Simulation summary

According to r2SCAN meta-GGA, tetragonal Ca$_2$Au$_5$Al$_2$ [P4/mmm] (under biaxial strain of +1% in the (100) plane) has an atomic volume of 20.5 Å³ per atom.
At the MACE-MPA-0 (machine-learned potential) level, hexagonal WMoCo$_6$ [P$\bar{6}$m2] shows an atomic volume of 11.6 Å³ per atom.
According to rev-vdW-DF2, monoclinic W$_3$Se$_4$STe [Cm] (under 4 GPa pressure) has an atomic volume of 19.6 Å³ per atom.
According to DFT (PBEsol), rhombohedral Ir$_3$Mg$_4$ [R$\bar{3}$m] has an atomic volume of 16.1 Å³ per atom.
At the MACE-MPA-0 (machine-learned potential) level, monoclinic Ta$_2$NiAs [P2$_1$/m] shows an atomic volume of 15.2 Å³ per atom.
At the N12 level, tetragonal SrSnO3 [I4/mcm] shows an atomic volume of 13.1 Å³ per atom. In experiments on SrSnO3 (Pnma), the volume is 13.13 Å³/atom (diffraction).
At the rVV10 level, monoclinic HfZr$_2$S$_2$Te$_3$Se [Cm] (38% unlike-species pairs, Cm ordering) shows an atomic volume of 27.7 Å³ per atom.
At the DFT (PBEsol) level, BaGa2B2O7 [Cmcm] shows an atomic volume of 12.3 Å³ per atom. In the lab, it shows a volume of 12.36 Å³/atom (diffraction).
According to HSE06 hybrid DFT, orthorhombic Cu$_2$SnTe$_3$ [Imm2] (under biaxial strain of +1.5% in the (010) plane) has an atomic volume of 29.6 Å³ per atom.
According to HSE06 hybrid DFT, monoclinic Cu$_3$AuIn$_5$Sn$_3$ [Cm] has an atomic volume of 22.3 Å³ per atom.
According to r2SCAN meta-GGA, tetragonal Hf$_2$Cu$_2$GaSiAs$_2$ [P$\bar{4}$m2] has an atomic volume of 16.0 Å³ per atom.
According to PET-OMAD-S (machine-learned potential), hexagonal palladium silicide [P$\bar{6}$2m] (under biaxial strain of +1% in the (10$\bar{1}$0) plane) has an atomic volume of 14.0 Å³ per atom. Measurements on unstrained Pd2Si (P-62m) find a volume of 13.94 Å³/atom (diffraction).
At the DFT (PBEsol) level, Ba3SrNi2Bi2O12 [P-4m2] shows an atomic volume of 13.3 Å³ per atom.
According to r2SCAN meta-GGA, tetragonal Bi$_5$GeS$_4$ [I4/m] has an atomic volume of 26.6 Å³ per atom.
According to SevenNet-l3i5 (machine-learned potential), tetragonal TaCoRh$_6$ [P4/mmm] has an atomic volume of 14.3 Å³ per atom.
At the DFT-LDA level, tetragonal VMnAl$_2$ [P4/mmm] (under biaxial strain of +3% in the (001) plane) shows an atomic volume of 13.0 Å³ per atom.
According to DFT (PBEsol), orthorhombic PdNiCuSb [Pmmm] has an atomic volume of 14.2 Å³ per atom.
According to MEAM (force field), hexagonal Co$_3$Cu [P$\bar{6}$m2] (under biaxial strain of -0.8% in the (0001) plane) has an atomic volume of 11.2 Å³ per atom.
At the PET-OMat-S (machine-learned potential) level, Bi2O2S [Pnnm] (at 3 GPa) (remark: doubtful: the cell's symmetry or starting geometry may have kept it from a lower structure) shows an atomic volume of 17.5 Å³ per atom.
At the BEEF-vdW level, tetragonal ZrTa$_2$Fe$_3$ [P4/mmm] (non-spin-polarized) shows an atomic volume of 14.9 Å³ per atom.
At the rVV10 level, triclinic C$_{17}$Fe$_5$NiO$_{16}$ [P$\bar{1}$] shows an atomic volume of 14.4 Å³ per atom. Experimentally, it has a volume of 15.32 Å³/atom (296 K, diffraction).
At the rev-vdW-DF2 level, NbSe2 [P63/mmc] (+1.5% uniaxial strain along [1-100]) shows an atomic volume of 21.6 Å³ per atom. Experimentally, unstrained NbSe2 (P-6m2) has a volume of 21.56 Å³/atom (diffraction).
At the SevenNet-0 (machine-learned potential) level, tetragonal Zn$_5$SeTe$_4$ [I$\bar{4}$] shows an atomic volume of 28.3 Å³ per atom.
At the DFT (PBEsol) level, orthorhombic copper zinc germanium sulfide [Ama2] (under biaxial strain of -0.75% in the (100) plane) shows an atomic volume of 18.4 Å³ per atom.